{"formula": "ZnCdSSe", "sg": "No. 25", "case": "+0.8% biaxial strain parallel to (001)", "xc": "HSE06@PBE", "theoretical bandgap [eV]": 1.77, "expt.": "Cd0.5Zn0.5S0.5Se0.5 (wurtzite, P63mc): band gap 2.43 eV (film, 300 K, optical transmission)"}
{"formula": "CoTe", "sg": "P63/mmc", "case": "at 1 GPa", "xc": "r²SCAN", "theoretical bandgap [eV]": 0.00}
{"formula": "NaTiNCl", "sg": "R3m", "xc": "GGA-PBE", "theoretical bandgap [eV]": 0.00}
{"formula": "LuLaO2S", "sg": "No. 156", "case": "(0001) biaxial strain, ε∥ = +1.5%, ε⊥ = 0", "xc": "GGA-PBE", "theoretical bandgap [eV]": 2.60}
{"formula": "VTaO5", "sg": "No. 6", "xc": "HSE06+D3(BJ)", "theoretical bandgap [eV]": 1.99}
{"formula": "β-NaFeO2-type magnesium silicon nitride", "xc": "HSE06@PBE", "theoretical bandgap [eV]": 5.35, "expt.": "band gap 5.6 eV (X-ray emission and absorption)"}
{"formula": "ordered Ge0.5Si2.5N4", "sg": "No. 6", "case": "-3% biaxial strain parallel to (001)", "xc": "HSE06@PBE", "theoretical bandgap [eV]": 5.58}
{"formula": "delta-Al3Pd2", "sg": "No. 164", "xc": "GGA-PBEsol", "theoretical bandgap [eV]": 0.00}
{"formula": "Mg4S2SeTe", "sg": "No. 156", "xc": "HSE06@PBE", "theoretical bandgap [eV]": 2.06}
{"formula": "Fe2TiC", "sg": "No. 225", "xc": "GGA-PBEsol", "theoretical bandgap [eV]": 0.00}
{"formula": "PtHfSe4", "sg": "No. 12", "case": "+2% biaxial strain parallel to (100)", "xc": "r²SCAN+rVV10", "theoretical bandgap [eV]": 0.21}
{"formula": "Ga3In4N6As", "sg": "No. 160", "xc": "GGA-PBE", "theoretical bandgap [eV]": 0.00}
{"formula": "ZnCdMg4O6", "sg": "No. 10", "xc": "HSE06@PBE", "theoretical bandgap [eV]": 4.32}
{"formula": "Al3NiCoCu", "sg": "No. 156", "xc": "GGA-PBEsol", "theoretical bandgap [eV]": 0.00}
{"formula": "Sn2ZnCdO6", "sg": "No. 146", "case": "applied [1-100]–[0001] shear of +1.12%", "xc": "GGA-PBE", "theoretical bandgap [eV]": 1.35}
{"formula": "bismuth tellurochloride", "sg": "No. 186", "xc": "GW (G0W0@PBE)", "theoretical bandgap [eV]": 1.83, "expt.": "band gap 0.7 eV (polar hexagonal layered, optical spectroscopy)"}
{"formula": "NiTi7Si8", "sg": "No. 6", "case": "-1.2% biaxial strain parallel to (001)", "xc": "GGA-PBEsol", "theoretical bandgap [eV]": 0.00}
{"formula": "Pt3FePd4", "sg": "No. 139", "case": "same cell size and shape as Ni4FePt3", "xc": "GGA-PBEsol", "theoretical bandgap [eV]": 0.00}
{"formula": "diamond cubic silicon", "xc": "PBE0", "theoretical bandgap [eV]": 1.77, "expt.": "band gap 1.12 eV (adamantine, 300 K)"}
{"formula": "MgZn4O5", "sg": "R-3m", "xc": "HSE06", "theoretical bandgap [eV]": 3.17, "expt.": "Mg0.2Zn0.8O (wurtzite, P63mc): band gap 3.58 eV (film, 300 K, UV-Vis transmittance and reflectance)"}
{"formula": "Li3KH8N4", "sg": "No. 82", "case": "same cell size and shape as AgLi3H8N4", "xc": "WC", "theoretical bandgap [eV]": 2.78}
{"formula": "IGZO", "sg": "No. 160", "case": "-0.75% biaxial strain parallel to (0001)", "xc": "HSE03", "theoretical bandgap [eV]": 2.57, "expt.": "unstrained InGaZnO4 (R-3m): band gap 3.5 eV (single crystal)"}
{"formula": "Hf2SrBaO6", "sg": "No. 123", "case": "(001) biaxial strain, ε∥ = -1.5%, ε⊥ = 0", "xc": "GGA-PBE", "theoretical bandgap [eV]": 3.69}
{"formula": "Ga", "sg": "I-43d", "xc": "revPBE+D3(BJ)", "theoretical bandgap [eV]": 0.00, "expt.": "Ga (Cmce): band gap 0 eV (a metal, no gap)"}